compound & space group & case & theory & remark & result & observed \\
\hline
(010)-oriented LaY$_2$ScO$_6$ surface & Cm, No. 8 & film 3.7 angstroms in thickness & DFT-HSE06 & - & theoretical smallest direct gap 4.455 eV & - \\
(001)-oriented Sn$_3$Ge$_4$ surface & C2/m, No. 12 & 12.8 Å layer with hydrogen surface passivation & DFT-HSE06 & doubtful: it includes the strain energy of another functional's geometry & E$_{surf}$ with the bulk solid and H$_2$ molecules as reference states 0.444 J/m² & - \\
nickel & - & substitutional W, on 1 of 27 sublattice sites & DFT-HSE06 & doubtful & substitution energy E$_{sub}$ -0.16 eV & - \\
LiCaSb & Pnma, No. 62 & Cd atom occupying a Li lattice site, on 1 of 8 sublattice sites & HSE12s & - & theoretical ε(lowest unoccupied) − ε(highest occupied) 0.000 eV & - \\
Co$_3$Cu & - & film, in (11$\bar{2}$0) orientation,, approximately 7 Å thick, {110} in cubic notation & DFT-r2SCAN & - & E$_{vac}$ − E$_F$ 4.50 eV & - \\
(110)-oriented MgScCu$_2$ surface & Fm$\bar{3}$m, No. 225 & film 4.5 angstroms in thickness & DFT-PBEsol & - & surface energy γ 1.32 J/m² & - \\
Ge$_2$Si$_2$C & Imm2, No. 44 & Al atom occupying a Si lattice site (site 1 of 4), on 1 of 20 sublattice sites & DFT-HSE06 & - & density of states within about 0.4 eV of the Fermi energy 0.075 states/eV per atom & - \\
Cu$_2$HfSe$_3$ & P2$_1$/m, No. 11 & two-dimensional crystal, 2-layer & MACE-MPA-0+D3(BJ) (machine-learned potential) & - & cleavage energy 0.62 J/m² & - \\
Nb$_2$AlC MAX phase & P6$_3$/mmc, No. 194 & Fe atom occupying a Nb lattice site, on 1 of 16 sublattice sites & DFT-PBEsol & - & substitution energy E$_{sub}$ 1.92 eV & - \\
(11$\bar{2}$0)-oriented MgV$_4$GaC$_2$ surface & P$\bar{6}$m2, No. 187 & film 4.4 angstroms in thickness & DFT-PBEsol & - & density of states within about 0.2 eV of the Fermi energy 0.708 states/eV per atom & - \\
SrMg$_6$La$_5$ & - & film, in (001) orientation,, approximately 8 Å thick, {110} in cubic notation & optB88-vdW & - & E$_{vac}$ − E$_F$ 2.79 eV & - \\
Mo$_4$SSe$_5$Te$_2$ & P3m1, No. 156 & neutral Mo vacancy (site 4 of 4), 36-atom supercell, elemental reference states & r2SCAN+D3(BJ) & - & defect formation energy 4.10 eV & - \\
NiAlCu$_3$ & Cm, No. 8 & - & PBEsol+DMFT & - & maximum dynamically screened moment of a d shell in the paramagnetic state 0.091 Bohr magnetons; highest instantaneous on-site magnetic moment of the d electrons 0.966 Bohr magnetons; QP mass enhancement 1.207 & - \\
Ta4PtNi & P4/mcc & (101) surface, 5.9 Å film & DFT-r2SCAN & - & E$_{vac}$ − E$_F$ 4.33 eV & - \\
chalcopyrite AgGaSe2 & I-42d & Ge substituting for Se, 1 in 16 & HISS & - & theoretical widest gap in the density of states around E$_F$ 1.219 eV; theoretical ε(lowest unoccupied) − ε(highest occupied) 1.219 eV & undoped AgGaSe2 (I-42d): band gap = 1.8 eV (powder, optical band gap) \\
silver indium telluride & P3m1, No. 156 & - & MACE-MPA-0 (machine-learned potential) & - & volume per atom 35.2 Å^3/atom & AgInTe2 (I-42d): volume = 33.02 Å³/atom (diffraction) \\
SnGeSb$_4$Te$_8$ & Pm, No. 6 & two-dimensional crystal, 1L & DFT (LDA) & doubtful: it includes the strain energy of another functional's geometry & formation energy from the elements -0.04 eV/atom & - \\
(110)-oriented YZn$_4$Ga$_2$ surface & Cmmm, No. 65 & film 11.6 angstroms in thickness & PET-OMAD-S (machine-learned potential) & - & surface energy γ 1.16 J/m² & - \\
Hf$_2$CrB$_6$ & P$\bar{3}$1m, No. 162 & Zr atom occupying a Hf lattice site, on 1 of 6 sublattice sites & DFT-PBEsol & - & density of states within about 0.4 eV of the Fermi energy 0.271 states/eV per atom; near-E$_F$ spin polarization 38.49 %; total magnetic moment per cell 5.636 Bohr magnetons; maximum site-projected spin moment 1.786 Bohr magnetons & - \\
Li$_2$InGaS$_4$ & I$\bar{4}$, No. 82 & Ge atom occupying an In lattice site, on 1 of 4 sublattice sites & r2SCAN+D3(BJ)-ATM & - & total magnetic moment per cell 0.997 Bohr magnetons; maximum site-projected spin moment 0.198 Bohr magnetons & - \\
La$_4$InGe & P2$_1$/m, No. 11 & - & HSEsol & - & density of states within about 0.4 eV of the Fermi energy 0.830 states/eV per atom & - \\
Pt$_4$CuSn & C2/m, No. 12 & - & DFT-r2SCAN & - & lattice constant a 4.507 Å; lattice parameter b 9.526 Å; lattice constant c 4.468 Å; ρ$_{calc}$ 17.10 g/cc; average nearest-neighbor distance ⟨d$_{NN}$⟩ 2.699 Å; lattice angle β of the conventional cell 102.9 ° & - \\
Sr$_3$Ti$_2$RhO$_9$ & P$\bar{3}$m1, No. 164 & Bi atom occupying a Ti lattice site, on 1 of 6 sublattice sites & DFT-HSE06 & - & total magnetic moment per cell 2 Bohr magnetons; maximum site-projected spin moment 0.433 Bohr magnetons & - \\
Ba$_8$RhPt$_3$ & R$\bar{3}$m, No. 166 & neutral interstitial Ba, 24-atom supercell, elemental reference states & MACE-MPA-0 (machine-learned potential) & - & defect formation energy 1.56 eV & - \\